{"formula": "Sc2VAsO8", "sg": "I-4", "xc": "r²SCAN", "electron band mass [m0]": 3.49}
{"formula": "TlSnBi", "sg": "I4mm", "xc": "M06-SX", "calculated band gap [eV]": 0.00}
{"formula": "MgIrRhAl", "sg": "F-43m", "xc": "SOGGA", "density of states within about 0.2 eV of the Fermi energy [states/eV per atom]": 0.263, "average vF [10⁵ m/s]": 9.379, "G_VRH [GPa]": 111.2, "E_Hill [GPa]": 280.1, "c11 [GPa]": 326.3, "c12 [GPa]": 127.2}
{"formula": "Y2SeO5", "sg": "Aem2", "xc": "MACE-MPA-0+D3(BJ) (machine-learned potential)", "ΔHf [eV atom⁻¹]": -2.80}
{"formula": "Sr2PtCoSi2", "sg": "P-4m2", "xc": "PBEsol", "wavenumber of the lowest-lying optical phonon at the Brillouin zone centre (negative if imaginary) [cm⁻¹]": 95.80}
{"formula": "Sc5Ge3", "sg": "P6_3/mcm", "case": "+2.4% [1-100] uniaxial strain", "xc": "HISS", "density of states within about 0.4 eV of the Fermi energy [states/eV per atom]": 0.401, "strain energy per atom [meV per atom]": 7.248, "σ_uniaxial (tensile > 0) [GPa]": 4.749}
{"formula": "K2CaBr4", "sg": "I4/mmm", "case": "on the lattice of Rb2CaBr4", "xc": "LAK", "electron band mass [m0]": 0.42}
{"formula": "cubic KTaO3", "case": "+2% (110) biaxial strain", "measured": "unstrained KTaO3 (Pm-3m): volume 12.69 Å³/atom (298 K, diffraction)", "xc": "PBEsol", "volume per atom [Å^3/atom]": 13.1}
{"formula": "C10H8Br2F2Sb2Ni", "sg": "P-1", "case": "on the lattice of C10H8Br2F2Sb2Pt", "xc": "BEEF-vdW", "density of states within about 0.4 eV of the Fermi energy [states/eV per atom]": 0.147, "spin polarisation of the electronic states near the Fermi level [%]": -13.98, "largest single-site spin moment (m_max) [Bohr magnetons]": 0.614}
{"formula": "Ge2PbC2", "sg": "C2/m", "xc": "r²SCAN", "D_calc [g cm⁻³]": 7.854, "mean NN distance [Å]": 1.931, "cell parameter a [Å]": 14.50, "unit cell dimension b [Å]": 2.994, "c [Å]": 8.164, "conventional-cell β [°]": 116.0}
{"formula": "Ti3IrNi3Si5", "sg": "R3m", "xc": "MACE-MPA-0 (machine-learned potential)", "remark": "without LO-TO splitting", "highest optical phonon frequency at Γ [cm⁻¹]": 301}
{"formula": "Pd", "sg": "Fm-3m", "measured": "bulk modulus 180.8 GPa (300 K)", "xc": "EAM (force field)", "bulk elastic modulus [GPa]": 195}
{"formula": "La2O3", "sg": "Pnma", "case": "+0.5% biaxial strain in the (100) plane", "measured": "La2O3 (C-form, Ia-3): optical gap 5.6 eV (film, onset of strong absorption, UV absorption edge)", "xc": "PBE0", "calculated minimum direct band gap [eV]": 4.815}
{"formula": "LaCoZn3", "sg": "Pm-3m", "case": "at 15 GPa", "xc": "mTASK", "remark": "doubtful", "magnetic moment [Bohr magnetons per atom]": 0.25}
{"formula": "ordered Zr0.5Ti0.5PtSi", "sg": "P-4m2", "xc": "N12", "c13 [GPa]": 139.7, "c33 [GPa]": 244.1, "c44 [GPa]": 84.14, "Hill-averaged Poisson ratio": 0.323, "polycrystalline longitudinal sound velocity [km s⁻¹]": 5.367, "transverse elastic wave velocity in the polycrystal [km s⁻¹]": 2.748}
{"formula": "SrLaCu2Ge12", "sg": "I4/mmm", "case": "-1% (100) biaxial strain", "xc": "PBEsol", "volume per atom [Å^3/atom]": 20.3}